[GW (G₀W₀@PBEsol)] YNaSSe (space group Cmm2), on the lattice of YAgSSe: computed bandgap energy = 3.18 eV
[PBEsol] Sc2Se3 (space group R-3c): hole conductivity effective mass (directional harmonic mean) = 0.272 m₀, VRH shear modulus G = 29.60 GPa, Hill-averaged Young's modulus = 78.00 GPa, elastic stiffness coefficient c11 = 102.6 GPa, elastic stiffness coefficient c12 = 52.02 GPa, elastic stiffness coefficient c13 = 54.95 GPa
[HSE06] TiAgGa2 (space group P4/mmm) (remark: without LO-TO splitting): highest phonon wavenumber at q = 0 (without LO–TO splitting) = 251 cm⁻¹
[PBEsol] K3TeO3F3 (space group R3): VRH shear modulus G = 16.52 GPa, Hill-averaged Young's modulus = 42.58 GPa, elastic stiffness coefficient c11 = 64.94 GPa, elastic stiffness coefficient c12 = 29.97 GPa, elastic stiffness coefficient c13 = 23.46 GPa
[r2SCAN] ordered ZnS0.2Se0.8 (space group R3m), (11-20)-plane biaxial strain: +1.2%: ΔE vs. the undeformed cell = 2.534 meV per atom, mean biaxial stress (tension positive) = 1.517 GPa
[MACE-MPA-0 (machine-learned potential)] MgPt6Sn (space group P4/mmm): lowest ω_opt(Γ) (< 0 if imaginary) = 68.23 cm⁻¹
[PBEsol] tetragonal YC2 (space group I4/mmm), -1% biaxial strain in the (001) plane (remark: without LO-TO splitting): highest phonon wavenumber at q = 0 (without LO–TO splitting) = 1642 cm⁻¹
[PBEsol] In4PAsSb2 (space group R3m), at 0.5 GPa: lowest ω_opt(Γ) (< 0 if imaginary) = 27.20 cm⁻¹
[HSE06] Ba2CuNiO4 (space group C2/m), (001)-plane biaxial strain: -1%: lowest ω_opt(Γ) (< 0 if imaginary) = 19.51 cm⁻¹
[LDA] Zn6SeTe5 (space group P3m1): atomic volume = 26.4 Å^3/atom
[HSE06] Au2SnSTe2 (space group P3m1): computed bandgap energy = 0.00 eV
[PET-OMAD-S (machine-learned potential)] CaRh3InGe (space group P-6m2): VRH shear modulus G = 47.96 GPa, Hill-averaged Young's modulus = 127.8 GPa, elastic stiffness coefficient c11 = 154.3 GPa, elastic stiffness coefficient c12 = 85.24 GPa, elastic stiffness coefficient c13 = 115.1 GPa, elastic stiffness coefficient c33 = 264.3 GPa
[HISS+SOC] Zr2CO (space group R-3m), uniaxial strain ∥ [0001]: +1%: atomic volume = 12.5 Å^3/atom
[HSE06] ScTaN2 (space group P63/mmc) (remark: doubtful): computed bandgap energy = 0.22 eV
[r2SCAN] Ca2BN2Cl (space group R-3m): formation energy = -1.77 eV atom⁻¹
[PBEsol] SnPbS4 (space group P21/c): VRH shear modulus G = 6.65 GPa, Hill-averaged Young's modulus = 18.92 GPa, highest Γ-point phonon frequency of the simulation cell = 469.1 cm⁻¹, Poisson's ratio from the Hill-averaged bulk and shear moduli = 0.422, longitudinal wave speed c_L in a polycrystal = 3.186 km s⁻¹, isotropic aggregate V_S = 1.170 km s⁻¹
[HISS] MgTa2O6 (space group Amm2): bulk elastic modulus = 64 GPa [observed: MgTa2O6 (P42/mnm): bulk modulus = 205.8 GPa (powder, high-pressure synchrotron X-ray diffraction)]
[HSE06] Ta3C2S (space group P63/mmc): computed bandgap energy = 0.00 eV
[r2SCAN] CdMg5S5Se (space group P3m1): atomic volume = 23.7 Å^3/atom
[HSE06] Sr2Fe2OSe2F2 (space group I4/mmm), at p = 12 GPa: atomic volume = 15.3 Å^3/atom
[SevenNet-l3i5 (machine-learned potential)] SrZnO2 (space group R-3m): bulk elastic modulus = 61 GPa
[SCAN] InAl2BN4 (space group P-42m): computed bandgap energy = 2.50 eV
[r2SCAN-L] Mn2FeMoO6 (space group R3) (remark: doubtful): net magnetic moment μ = 0.99 μB per atom
[PET-OMat-S (machine-learned potential)] InAl5N4Sb2 (space group R3): elastic stiffness coefficient c44 = 22.02 GPa, Poisson's ratio from the Hill-averaged bulk and shear moduli = 0.315, longitudinal wave speed c_L in a polycrystal = 5.433 km s⁻¹, isotropic aggregate V_S = 2.825 km s⁻¹, θ_D^el = 358.1 K
[r2SCAN] ZrS2 (space group Pbca) (remark: without LO-TO splitting): highest phonon wavenumber at q = 0 (without LO–TO splitting) = 401 cm⁻¹ [observed: ZrS2 (1T trigonal, P-3m1): highest zone-centre phonon = 334 cm⁻¹ (300 K, micro-Raman spectroscopy)]
[PBEsol] GaAl2PAs2 (space group P3m1): electron band mass = 0.33 m₀
[r2SCAN] Zr3Sn (space group Pm-3m): lowest ω_opt(Γ) (< 0 if imaginary) = 147.2 cm⁻¹
[HSE06] La2SnTe (space group R-3m): formation energy = -1.41 eV atom⁻¹
[r2SCAN+SOC] ordered Zr0.25Hf0.75N (space group I4/mmm): N(E) within ~0.2 eV of E_F = 0.294 states/eV per atom
[rSCAN] SrHfV2O8 (space group C2/m): hole conductivity effective mass (directional harmonic mean) = 2.197 m₀
[r2SCAN] layered hexagonal MgMoN2, (10-10)-plane biaxial strain: +4.5%: static k value = 17.6
[DD-RSH-CAM] InAl3P4 (space group P-43m): computed E_g^dir = 2.432 eV